First-principles data

rhombohedral In2Al2P3As in R3m, rhombohedral, Ge atom occupying an As lattice site (Ge_As) (next to 3 Al and 1 In), 1 out of 6 | LDA | calculated largest gap near EF: 0.735 eV | calculated E_LUMO − E_HOMO: 0.000 eV
orthorhombic CsGdMnSe3 in Cmcm, orthorhombic, neutral Se vacancy defect (Vac_Se) (next to 1 Mn), 36-atom supercell | HSE06 (remark: not the ground state) | calculated largest gap near EF: 1.016 eV | total magnetic moment per cell: 70 Bohr magnetons | maximum local spin moment: 6.883 Bohr magnetons
clinopyroxene CoGeO3 | HSE06 | calculated largest gap near EF: 2.893 eV | calculated E_LUMO − E_HOMO: 2.893 eV | maximum local spin moment: 2.707 Bohr magnetons [expt.: ordered moment 2.86 μB (single crystal, for Co, 3 K, single-crystal neutron diffraction)]
CdMn2Br6, neutral Cd vacancy defect (Vac_Cd) in a sheet, 36-atom supercell | HSE06 | calculated largest gap near EF: 3.541 eV | total magnetic moment per cell: 38 Bohr magnetons | maximum local spin moment: 4.590 Bohr magnetons
monoclinic Sc4GaAl3N8 in Cm, monoclinic, C atom occupying a N lattice site (C_N) (site 6 of 8), 1 out of 24 | HSE06 | calculated largest gap near EF: 1.937 eV | calculated E_LUMO − E_HOMO: 1.937 eV | total magnetic moment per cell: 1 Bohr magnetons | maximum local spin moment: 0.542 Bohr magnetons
InSnSe3, neutral Sn-on-Se antisite in a sheet, 30-atom cell | PBEsol | calculated largest gap near EF: 0.749 eV | calculated E_LUMO − E_HOMO: 0.749 eV
rhombohedral RaB2PbO6 in R-3, rhombohedral | B3LYP | calculated largest gap near EF: 3.876 eV | calculated E_LUMO − E_HOMO: 3.876 eV
Hf2ZrNi4Sb4 in I-42m, neutral Ni vacancy, 33-atom cell | PBEsol | calculated largest gap near EF: 0.397 eV | calculated E_LUMO − E_HOMO: 0.397 eV